Calculated properties

* TbTiPH (P4/nmm, No. 129): DFT-r2SCAN volume 15.1 Å³ per atom
* Tl2MoO4 (C2): r2SCAN+rVV10 volume 18.6 Å³ per atom [expt.: Tl2MoO4 (P-3m1): volume 19.68 Å³/atom (350 K, diffraction)]
* clinopyroxene CaZnGe2O6 (C2/c): DFT-r2SCAN volume 12.0 Å³ per atom [expt.: volume 12.01 Å³/atom (298 K, diffraction)]
* RuCd8Ge7P16 (I-4): r2SCANh volume 22.2 Å³ per atom
* Ba₂MgSn₆ (P3̄m1, No. 164): DFT-r2SCAN volume 30.4 Å³ per atom
* MgCd₇Al₈Sb₈Te₈ (P1, No. 1): HSEsol volume 31.0 Å³ per atom
* ScAl₂₆P₂₇ (F4̄3m, No. 216): B3LYP volume 21.2 Å³ per atom
* Mg₂Rh₅GeB₂ (P4/mbm, No. 127): DFT-r2SCAN volume 12.7 Å³ per atom [expt.: volume 12.61 Å³/atom (diffraction)]
* Au (Fm-3m), no spin: r2SCAN+rVV10 volume 17.2 Å³ per atom [expt.: Au (Fm-3m): volume 16.96 Å³/atom (diffraction)]
* AgSbSe (Pnma, No. 62): r2SCANh volume 29.4 Å³ per atom
* Ag8Cd4FeSn3Se12S4 (Cm): r2SCANh volume 26.4 Å³ per atom
* Ge₂Se₃ (R3̄m, No. 166): vdW-DF-cx volume 21.7 Å³ per atom
* HfNiSb (Pnma, No. 62): DFT-r2SCAN volume 17.4 Å³ per atom
* 2H-CuFeO₂: r2SCAN+U volume 11.5 Å³ per atom [expt.: volume 11.42 Å³/atom (diffraction)]
* BaY₂O₄ (Pnma, No. 62): DFT-HSE06 volume 15.5 Å³ per atom
* Ag3Sn2Ge3P6 (I-43m): DFT-r2SCAN volume 20.9 Å³ per atom [expt.: volume 20.26 Å³/atom (diffraction)]
* AcPdSi (P63/mmc): DFT-r2SCAN volume 24.2 Å³ per atom
* La₂Re₂Si₂C (C2/m, No. 12): DFT-r2SCAN volume 19.4 Å³ per atom
* Mg₆AgGa₃ (P2₁/m, No. 11): DFT-r2SCAN volume 19.1 Å³ per atom
* Nd2MgTiO6 (P21/c): DFT-r2SCAN volume 11.9 Å³ per atom
* Hg₂InSb₅ (Cm, No. 8): r2SCAN+rVV10 volume 28.8 Å³ per atom
* orthorhombic Sr₂Si: r2SCAN+rVV10 volume 32.9 Å³ per atom [expt.: volume 33.35 Å³/atom (diffraction)]
* Hf2Mn (Fd-3m): DFT-r2SCAN volume 19.1 Å³ per atom
* La₇GaTi₈Sb₈O₄₈ (P312, No. 149): DFT-PBEsol volume 12.9 Å³ per atom